Simulation summary

As2Ga2GeLi4 in I-4m2 was studied in hybrid DFT (HSE06), where its calculated lowest direct bandgap equals 0.65 eV.
In the lab, Fe2Na3S4 (Pnma) shows a density of 2.71 g/cm³ (X-ray density, X-ray diffraction). Within DFT (r2SCAN), Fe2Na3S4 in Cm is found to have a calculated density of 2.56 g cm⁻³, an energy relative to competing phases of 49 meV atom⁻¹ and a cohesive energy of 3.70 eV per atom.
Within DFT (r2SCAN), Ga3Sc2Zr3 in P6_3/mcm (ISPIN = 1) is found to have a cell volume per atom of 20.4 Å3/atom.
Within r2SCAN+rVV10, Br3V in P6_3/mcm is found to have a cell volume per atom of 27.9 Å3/atom.
As measured, N4Zr3 (I-43d) has a volume of 10.94 Å³/atom (diffraction). spinel N4Zr3 was studied in DFT (PBE), where its cell volume per atom equals 13.7 Å3/atom.
Gd3O3Sb in C2/m was studied in DFT (PBE), where its calculated density equals 7.76 g cm⁻³, its energy relative to competing phases equals 3 meV atom⁻¹ and its cohesive energy equals 6.11 eV per atom.
Fe4Na5O22P5 in C2 was studied in r2SCAN+U, where its cell volume per atom equals 13.4 Å3/atom.
C4Cl3CoO4Sn in R3 was studied in r2SCAN+rVV10, where its calculated density equals 2.61 g cm⁻³, its energy relative to competing phases equals 247 meV atom⁻¹ and its cohesive energy equals 5.05 eV per atom.
Al2F2O8Si3 in P1 was studied in DFT (r2SCAN), where its phonon frequency with the largest IR intensity equals 1101 cm⁻¹, its integrated intensity of the strongest infrared band equals 1092 km/mol per formula unit, its volume-normalized sum of all IR mode intensities equals 61.55 km/mol per Å³, its relative contribution of the strongest band to the total infrared intensity equals 10 % and its maximum zone-center phonon frequency without the nonanalytic correction equals 1224 cm⁻¹.
FeGeNb in Pnma was studied in DFT (r2SCAN), where its magnetization M equals 0.00 μB/atom.
Within DFT (PBE), Cs4As2O7 in Cm is found to have a ΔEf of -1.60 eV per atom.
In the lab, CW2 (hexagonal) shows a cohesive energy of 8.44 eV per atom (atomization energy from thermochemical data at 298 K). In the lab, CW2 (β) shows a density of 17.2 g/cm³. Within DFT (r2SCAN), CW2 in P-31m is found to have a calculated density of 16.86 g cm⁻³, an energy relative to competing phases of 127 meV atom⁻¹, a cohesive energy of 7.84 eV per atom and a D(EF) of 0.54 per eV per atom.
Within r2SCAN+rVV10, CoF4Li in P2_1/c is found to have a calculated band gap of 1.33 eV.
Cu2ZnSnSe4 in I-42m was studied in DFT (r2SCAN), where its compression modulus equals 64 GPa.
Within DFT (r2SCAN), CuLuSi in P6_3/mmc is found to have a ΔEf of -0.67 eV per atom.
GdFeB2 in Pnma was studied in DFT (r2SCAN), where its maximum local moment m_max equals 7.10 μ_B, its magnetisation μ0M equals 1.46 T, its absolute value of the spin polarization at EF equals 46 % and its energy change from FM to the most stable non-FM ordering equals -99 meV per magnetic atom.